First-principles data

r2SCAN gives HgF₂ [P6̄m2] (remark: the magnetic order is undecided) a site magnetic moment (max.) of 0.06 μ_B, a spontaneous magnetization of 0.01 T, a modulus of the electron spin polarization P(EF) of 73 % and an energy of the lowest non-ferromagnetic order relative to the ferromagnetic state of 2 meV per magnetic atom. r²SCAN+rVV10 predicts that KAuO2 [Cmcm] has a volume of 16.4 Å3/atom. In the lab, KAuO2 (Pmmm) shows a volume of 15.75 Å³/atom (diffraction). the Hubbard-I limit (on PBEsol, with multiplets scaled to measurement) gives Tm₂S₃ [R3̄] a Hubbard-I f-ion valence of 3 and a Hubbard-I charge-transfer energy ΔCT (filled bands → f shell) of 3.5 eV. r²SCAN+U gives Ni2ScRuO6 [R3] a volume of 10.5 Å3/atom. PBE predicts that Y₂Rh₂In [P4/mbm] has a magnetic moment of 0.00 μB/atom. PBEsol, fully quasi-harmonic gives calcite-type ScBO₃ an average linear CTE at room temperature from full quasi-harmonic PBEsol calculations of 5.3 ×10⁻⁶ K⁻¹. In the lab, ScBO3 (R-3c) shows a linear thermal expansion coefficient of 1.24 10⁻⁶/K (calcite type, in the basal plane, 298 K). r2SCAN gives Ag₂V₃SeS₆ [P6̄2m] a ρ_calc of 5.14 g/cc, a cohesive energy of 4.15 eV atom⁻¹ and a density of states at the Fermi level of 0.42 per eV per atom. PBE gives YCo₃Zn₂ [P6/mmm] a ρ_calc of 7.39 g/cc, a formation energy ΔEcp relative to the most competing phases of 57 meV/atom, a cohesive energy of 3.74 eV atom⁻¹ and a density of states at the Fermi level of 0.79 per eV per atom.